Computed values

- cubic Ti2FeCo in Fm-3m, no. 225: r2SCAN meta-GGA magnetic moment per atom 0.24 μB per atom
- rhombohedral Ti2Co4TlIn in R-3m, no. 166: r2SCAN meta-GGA magnetic moment per atom 0.00 μB per atom
- orthorhombic CuIrS3 in Pmma, no. 51: r2SCAN meta-GGA modulus of rigidity 47 GPa, modulus of elasticity 123 GPa
- trigonal magnesium tetrahydroaluminate in P-3m1, no. 164: G0W0 from r2SCAN, before the exciton calculated fundamental gap from G0W0 without electron–hole interaction 7.72 eV
- tetragonal ThCoB4 in I4/mmm, no. 139: r2SCAN meta-GGA formation enthalpy -0.45 eV/atom
- tetragonal K13Fe4O17 in I-4, no. 82: r2SCAN+U formation enthalpy -1.47 eV/atom
- tetragonal potassium hexachlorotantalate(V) in P4/n, no. 85: r2SCAN+rVV10 formation enthalpy -1.85 eV/atom
- γ-zirconium monohydride in P4_2/mmc, no. 131: DFT (PBE) cell volume per atom 13.1 Å³ per atom [experimental value: volume 13.01 Å³/atom (diffraction)]
- trigonal Ag2TaNbS4 in P3m1, no. 156: r2SCAN+rVV10 formation enthalpy -0.90 eV/atom
- rhombohedral VMo3O6 in R3, no. 146: r2SCAN+U formation enthalpy -2.06 eV/atom
- orthorhombic VNi2Si2 in Immm, no. 71: r2SCAN meta-GGA maximum on-site magnetic moment 1.75 μB, spontaneous magnetization 0.00 T, abs(P(EF)) 0.0 %, energy change from FM to the most stable non-FM ordering -5 meV per magnetic atom
- tetragonal Cs3AuCl2 in P4/mmm, no. 123: r2SCAN meta-GGA cell volume per atom 36.7 Å³ per atom
- tetragonal Ba2CuOsO6 in I4/mmm, no. 139: r2SCAN meta-GGA density 7.78 g/cm3, energy above the convex hull of competing phases 9 meV atom⁻¹, energy of cohesion 5.26 eV/atom, total density of states (TDOS) at EF 0.61 per eV per atom
- cubic RbRuBr3 in Pm-3m, no. 221, no spin: r2SCAN+rVV10 density 5.24 g/cm3, energy of cohesion 3.13 eV/atom, total density of states (TDOS) at EF 1.139 per eV per atom
- CaC3 in Immm: r2SCAN meta-GGA magnetic moment per atom 0.00 μB per atom
- rhombohedral MnTcO3 in R3c, no. 161, double counting: following, kelvin: 600: PBEsol+DMFT at 600 K proportion of states on the magnetic ions at the poorer edge of the DMFT band gap, defined as 0 if the gap is absent or set by a broad band 71 %
- rhombohedral TlCuO3 in R3c, no. 161: r2SCAN meta-GGA energy change from FM to the most stable non-FM ordering -140 meV per magnetic atom
- cubic Na5Mg12Al12 in I-43m, no. 217: DFT (PBEsol) cell volume per atom 20.6 Å³ per atom
- SrCa4Se5 in I4/mmm: vdW-DF-cx cell volume per atom 26.4 Å³ per atom
- tetragonal Cs2CrF4 in P4/mmm, no. 123: HSE06 hybrid DFT magnetic moment per atom 0.00 μB per atom
- tetragonal YTa2Si2 in P4/mbm, no. 127: DFT (PBE) density 9.21 g/cm3, energy above the convex hull of competing phases 74 meV atom⁻¹, energy of cohesion 6.53 eV/atom, total density of states (TDOS) at EF 0.60 per eV per atom
- double perovskite barium indium tantalate: r2SCANh calculated smallest direct gap 5.74 eV, density 7.78 g/cm3, energy above the convex hull of competing phases -75 meV atom⁻¹
- tetragonal SrThAs2 in I4_1/amd, no. 141: r2SCAN meta-GGA magnetic moment per atom 0.00 μB per atom
- tetragonal KPt2In in I-42d, no. 122: r2SCAN meta-GGA cell volume per atom 22.6 Å³ per atom